First-principles data

Task: estimate the r2SCAN+rVV10 result for a sheet of SnPtS4 (space group C2/m) (1 layer).
Answer: ionization potential 6.39 eV

Q: What does PBE0@PBE give for a two-dimensional crystal of silicon phosphide?
A: The ionization potential is 6.54 eV.

Q: What does DFT (PBE) give for a sheet of BiSb3SeSTe4?
A: The ionization potential is 5.16 eV.

Task: estimate the PBE+D3(BJ) result for a (10$\bar{1}$0)-oriented surface of 2H-aluminum nitride (10.8 Å thick layer).
Answer: ionization potential 5.63 eV
Measurements on AlN (P63mc) find an ionisation energy of 9.5 eV (air-exposed epitaxial film, unchanged after sputter and anneal, synchrotron ARUPS).

Task: estimate the HSE06@PBE result for a sheet of AuHO2 (space group Pmn21) (5 layers) (remark: doubtful).
Answer: ionization potential 7.50 eV

Q: What does HSEsol give for a (001)-oriented surface of caesium oxide (space group Pnnm) (6.3 Å thick layer)?
A: The ionization potential is 2.18 eV.

Q: What does DFT-LDA give for a two-dimensional crystal of Ga$_{6}$TeSe$_{5}$ (space group Cm) (2-layer slab) (remark: doubtful)?
A: The ionization potential is 5.17 eV.

Task: estimate the RPBE result for the (11-20) surface of CdSnAs2 (space group R-3m) (4.0 Å film).
Answer: ionization potential 4.95 eV

Q: What does HSE06@PBE give for a two-dimensional crystal of LiSbO$_{2}$ (space group P4mm) (1-layer) (remark: doubtful)?
A: The ionization potential is 5.73 eV.

Q: What does hybrid DFT (HSE06) give for a (10$\bar{1}$0)-oriented surface of Sn$_{3}$SSe$_{2}$ (space group P$\bar{3}$m1) (14.4 Å thick layer) (remark: doubtful: the step to a band edge, which was taken from another method's bands, may not hold here)?
A: The ionization potential is 4.64 eV.

Task: estimate the rSCAN result for a two-dimensional crystal of rhombohedral bismuth(III) selenide (2-layer slab).
Answer: ionization potential 5.90 eV

Task: estimate the vdW-DF-cx result for the (11-20) surface of In5P4Sb (space group R3m) (8.5 Å film).
Answer: ionization potential 4.97 eV

Q: What does hybrid DFT (HSE06) give for a (010)-oriented surface of CdZnO$_{2}$ (space group Cm) (6.8 Å thick layer)?
A: The ionization potential is 6.79 eV.

Task: estimate the DFT-LDA result for a (010) film of PbTe (about 8 Å thick, with Se for the outermost Te).
Answer: ionization potential 5.06 eV

Task: estimate the DFT (PBEsol) result for a (110)-oriented surface of chalcopyrite silver aluminium telluride (13.2 Å thick layer).
Answer: ionization potential 5.34 eV

Task: estimate the HSE06@PBE result for the (11-20) surface of Li3AgPCl (space group R3m) (10.6 Å film).
Answer: ionization potential 4.94 eV

Task: estimate the DFT-LDA result for a (110)-oriented surface of tantala (space group Cmmm) (11.0 Å thick layer).
Answer: ionization potential 6.81 eV

Task: estimate the DFT-LDA result for a (001)-oriented surface of titania(B) (19.0 Å thick layer).
Answer: ionization potential 7.28 eV
When TiO2 (P42/mnm) is measured, the ionisation energy is 7.36 eV (single crystal, (001) face, photoelectron spectroscopy).

Task: estimate the PBE+D3(BJ) result for the (10-10) surface of wurtzite GaP (space group P63mc) (6.7 Å film).
Answer: ionization potential 5.31 eV
When GaP (F-43m) is measured, the ionisation energy is 5.86 eV.

Q: What does DFT (PBEsol) give for a sheet of In3Al2GaSe3Te3 (remark: doubtful)?
A: The ionization potential is 4.88 eV.

Q: What does DFT (PBEsol) give for a (100)-oriented surface of Si$_{2}$CGe (space group Pmn2$_{1}$) (10.0 Å thick layer)?
A: The ionization potential is 4.88 eV.

Task: estimate the DFT (PBE) result for the (11-20) surface of ferroelectric LiTaO3 (space group R3c) (5.1 Å film).
Answer: ionization potential 6.30 eV

Q: What does HSE06@PBE give for a (110)-oriented surface of CsCl-type cesium iodide (16.5 Å thick layer)?
A: The ionization potential is 5.61 eV.
Measurements on CsI (Pm-3m) find an ionisation energy of 6.45 eV (photoelectric threshold).

Task: estimate the DFT-LDA result for a (11$\bar{2}$0)-oriented surface of Mg$_{2}$SSe (space group R3m) (14.2 Å thick layer).
Answer: ionization potential 6.39 eV

Task: estimate the RPBE result for a (0001)-oriented surface of β-silicon nitride (5.8 Å thick layer).
Answer: ionization potential 5.96 eV

Q: What does PBE+D3 give for a (110)-oriented surface of zinc-blende aluminum arsenide (6.0 Å thick layer)?
A: The ionization potential is 5.34 eV.
Measurements on AlAs (F-43m) find an ionisation energy of 6 eV.

Q: What does HSE06@PBE give for the (001) surface of Na3SbS4 (space group I-43m) (14.2 Å film)?
A: The ionization potential is 6.93 eV.

Q: What does DFT-LDA give for a (110)-oriented surface of Y$_{2}$Sc$_{2}$InN$_{5}$ (space group I4/mmm) (7.1 Å thick layer)?
A: The ionization potential is 3.91 eV.

Task: estimate the HSEsol result for a (11$\bar{2}$0)-oriented surface of CuPt-ordered InGaSb$_{2}$ (9.1 Å thick layer).
Answer: ionization potential 5.01 eV

Task: estimate the HSE06@PBE result for a (11$\bar{2}$0)-oriented surface of HgZnS$_{2}$ (space group R3m) (5.9 Å thick layer).
Answer: ionization potential 6.51 eV

Task: estimate the LAK result for $\mathrm{Si_{Sb}}$ in a sheet of BiSbSeTe$_{2}$ (site fraction 1/4) (remark: doubtful).
Answer: ionization potential 4.58 eV

Task: estimate the DFT (PBEsol) result for the (010) surface of Ge5STe4 (space group Cm) (4.1 Å film).
Answer: ionization potential 4.47 eV